PBEsol run on FeSi-type RuSi (space group P213) finished: calculated smallest valence-to-conduction band gap at the same k-point = 0.322 eV; vs expt.: band gap = 0.31 eV (activated resistivity)